Calculated properties

DFT-PBEsol gives CsCl-type NiAl a D(E) averaged from about 0.2 eV below to about 0.2 eV above EF of 0.414 states/eV per atom and a mean magnitude of the group velocity on the Fermi surface of 7.019 10⁵ m/s.

r2SCAN+SOC gives Cu2 O3 Sr1 (Cmmm) (at a pressure of 1.5 GPa) a D(E) averaged from about 0.2 eV below to about 0.2 eV above EF of 0.303 states/eV per atom.

DFT-r2SCAN predicts that RuCuAl2 (P4/mmm) has a D(E) averaged from about 0.2 eV below to about 0.2 eV above EF of 0.278 states/eV per atom and a mean magnitude of the group velocity on the Fermi surface of 7.110 10⁵ m/s.

DFT (LDA) gives O4 Ti1 V1 (I-4m2) a D(E) averaged from about 0.2 eV below to about 0.2 eV above EF of 0.532 states/eV per atom, a spin polarization around the Fermi energy of 83.43 % and a maximum local spin moment of 0.782 μ_B.

DFT-PBE gives C1 Mn3 Sn1 (Pm-3m) a D(E) averaged from about 0.2 eV below to about 0.2 eV above EF of 0.742 states/eV per atom, a spin polarization around the Fermi energy of -38.73 % and a maximum local spin moment of 1.020 μ_B. In the lab, C1 Mn3 Sn1 (Pm-3m) shows an ordered moment of 2.3 μB (cubic antiperovskite, for Mn, 6 K, neutron powder diffraction).

WC gives WTiSi2 (Pmm2) (-1% biaxial strain in the (001) plane) a D(E) averaged from about 0.2 eV below to about 0.2 eV above EF of 0.420 states/eV per atom and a mean magnitude of the group velocity on the Fermi surface of 5.738 10⁵ m/s.

DFT-PBEsol gives Fe1 Ni3 (C2/m) a D(E) averaged from about 0.2 eV below to about 0.2 eV above EF of 1.179 states/eV per atom, a mean magnitude of the group velocity on the Fermi surface of 2.541 10⁵ m/s, a spin polarization around the Fermi energy of -72.38 % and a maximum local spin moment of 2.611 μ_B. When Fe1 Ni3 (Cu3Au type, Pm-3m) is measured, the ordered moment is 2.97 μB (for Fe, ordered, neutron diffraction).

rev-vdW-DF2 predicts that AuCu3-type LaPb3 has a D(E) averaged from about 0.2 eV below to about 0.2 eV above EF of 0.592 states/eV per atom.

WC gives Fe1 Ni1 (P4/nmm) ((110) plane strained biaxially by +2%) a D(E) averaged from about 0.2 eV below to about 0.2 eV above EF of 0.946 states/eV per atom, a mean magnitude of the group velocity on the Fermi surface of 3.001 10⁵ m/s, a spin polarization around the Fermi energy of -41.29 % and a maximum local spin moment of 2.541 μ_B. In the lab, unstrained Fe1 Ni1 (alloy, Fm-3m) shows an ordered moment of 2.6 μB (for Fe, neutron diffuse scattering).

DFT-r2SCAN gives Ca2 Hf1 O6 Ru1 (P4/mmm) (remark: doubtful) a D(E) averaged from about 0.2 eV below to about 0.2 eV above EF of 0.200 states/eV per atom, a spin polarization around the Fermi energy of -90.56 % and a maximum local spin moment of 1.148 μ_B.

DFT-PBEsol gives Co4 Ta1 V1 (F-43m) (-1.2% strain applied along the [001] axis) a D(E) averaged from about 0.2 eV below to about 0.2 eV above EF of 1.749 states/eV per atom, a spin polarization around the Fermi energy of -2.15 %, a maximum local spin moment of 0.131 μ_B, an energy relative to the unstrained structure of 1.478 meV/atom and a uniaxial normal stress (compression negative) of -3.421 GPa.

RPBE gives Be (P63/mmc) (at 8 GPa) a D(E) averaged from about 0.2 eV below to about 0.2 eV above EF of 0.047 states/eV per atom.